| formula | space group | system | method | remark | result | experiment |
|---|---|---|---|---|---|---|
| CdZnIn4O8 | F-43m, cubic | - | PBEsol | - | electron effective mass m* 0.17 m₀ | - |
| Zr3WMo2N6 | P3m1 | - | r²SCAN | - | V/N 11.2 Å³ per atom | - |
| NaMg4LaP4 | P2/m, monoclinic | - | PBEsol+D3(BJ) | - | calculated min. direct gap 0.918 eV | - |
| LaFeBi | Pnma | - | PBE | - | cell length a 7.847 Å; b 4.860 Å; c-axis lattice parameter 7.852 Å | - |
| Hf5AlSiC3 | R3m | - | SevenNet-0 (machine-learned potential) | - | bulk modulus K 160 GPa | - |
| InAl5N5Sb | P3m1, trigonal | - | PBEsol | - | ρ_calc 4.569 g/cm^3; mean nearest-neighbour distance 1.987 Å; cell length a 3.168 Å; c-axis lattice parameter 18.46 Å; mean bond length between the Sb site and its 3 nearest neighbours 3.075 Å | - |
| bct Sn | I4/mmm, tetragonal | biaxially strained by -2.4% in the (110) plane | LDA | - | density of states within about 0.2 eV of the Fermi energy 0.518 states/eV per atom; average Fermi velocity 15.54 10⁵ m/s; mean in-plane stress σ_∥ (positive = tensile) -1.248 GPa | - |
| wurtzite CdTe | - | input geometry: Cmc2_1, No. 36 | MACE-MPA-0 (machine-learned potential) | - | ΔE_f -0.49 eV per atom | CdTe (zincblende, F-43m): formation enthalpy = -22.1 kcal/mol |
| Hg2BiBr | R3m, rhombohedral | - | PBE | - | ρ_calc 7.138 g/cm^3; mean nearest-neighbour distance 2.925 Å; cell length a 4.992 Å; c-axis lattice parameter 22.32 Å; mean bond length between the Br site and its 4 nearest neighbours 3.167 Å | - |
| SnSi5C6 | P3m1 | - | PBE | - | electron effective mass m* 0.47 m₀ | - |
| Sr3Ru2SnO9 | P4/mmm | +2% biaxial strain in the (110) plane | MACE-MPA-0 (machine-learned potential) | - | ΔE vs. the undeformed cell 8.115 meV/atom; mean in-plane stress σ_∥ (positive = tensile) 4.874 GPa | - |
| Ba2SrTi3O9 | P4mm, tetragonal | biaxially strained by +1.5% in the (100) plane | rigid-ion Morse (force field) | doubtful | ΔE vs. the undeformed cell 3.686 meV/atom; mean in-plane stress σ_∥ (positive = tensile) 3.061 GPa | - |
| In6Sb5N | P31m, trigonal | - | r²SCAN | - | V/N 30.9 Å³ per atom | - |
| Mn6PbCSn3 | P6_3/mmc, hexagonal | - | PBE | - | net magnetization 1.10 μB per atom | - |
| Si-II | - | under uniaxial strain of +4.5% in the [110] direction, other dimensions fixed | PBEsol | without LO-TO splitting | highest-frequency Γ mode without LO–TO splitting 302 cm-1 | unstrained Si (diamond cubic, Fd-3m): highest zone-centre phonon = 520 cm⁻¹ (single crystal, micro-Raman) |
| KBiTi2O6 | Amm2, orthorhombic | - | PBE | doubtful: it includes the strain energy of another functional's geometry | ΔE_f -2.41 eV per atom | - |
| Ag2ClF | P4/mmm, tetragonal | - | PBE | - | electron effective mass m* 0.33 m₀ | - |
| rutile MnO2 | - | under uniaxial strain of +1% in the [001] direction | PBEsol | - | density of states within about 0.2 eV of the Fermi energy 0.237 states/eV per atom; largest on-site spin moment 2.443 μB; ΔE vs. the undeformed cell 0.911 meV/atom; applied uniaxial stress (σ > 0 for tension) 3.590 GPa | unstrained MnO2 (rutile, P42/mnm): ordered moment = 2.34 μB (for Mn, neutron scattering) |
| Ba3Ca3InBiO2 | P-4m2, tetragonal | - | PBE | - | ΔE_f -1.39 eV per atom | - |
| LaYCuS4 | I4mm, tetragonal | - | PET-MAD-S 1.6 (machine-learned potential) | - | V/N 20.3 Å³ per atom | - |
| TaNi3Cu3Ga | Pmmm | - | revTPSS | - | density of states within about 0.2 eV of the Fermi energy 0.925 states/eV per atom | - |
| Mg6N2PSb | P4/mmm, tetragonal | - | PET-OMat-S (machine-learned potential) | without LO-TO splitting | highest-frequency Γ mode without LO–TO splitting 541 cm-1 | - |
| ZrWC2 | P-6m2 | - | PBE | - | direction-averaged ρλ 25.77 10⁻¹⁶ Ω m²; ρ_0λ within the basal plane 37.73 10⁻¹⁶ Ω m²; ρ × λ parallel to the c axis 15.77 10⁻¹⁶ Ω m²; Voigt-Reuss-Hill Poisson ratio ν_VRH 0.280; polycrystalline longitudinal sound velocity 6.726 km/s; transverse sound velocity v_t of the polycrystalline aggregate 3.720 km/s | - |
| BaAl2HfO6 | I-42m, tetragonal | - | PBE | - | electron effective mass m* 1.56 m₀ | - |